Computed values

Crystal  Space group  Functional  Volume [Å³ per atom]  experiment
ScGeSb  P4/nmm, tetragonal  PBEsol  20.8  -
CaScZnGa  F-43m, cubic  PBEsol  20.5  -
Zr3Ta3Si2Ge  P-62m  r2SCAN+SOC  18.1  -
Rb2NbBr2I4  C2/m, monoclinic  r2SCAN  39.3  -
Sm2Ti2O5S2  I4/mmm, tetragonal  PBEsol  14.9  volume 15.22 Å³/atom (diffraction)
ordered MnRu2Sb0.25As0.75  Pm-3m, cubic  PBEsol  13.6  -
LiLuRhSb  Imm2, orthorhombic  PBE0+SOC  17.3  -
Co4Ni6CuRu  I4/mmm  SevenNet-0 (machine-learned potential)  11.3  -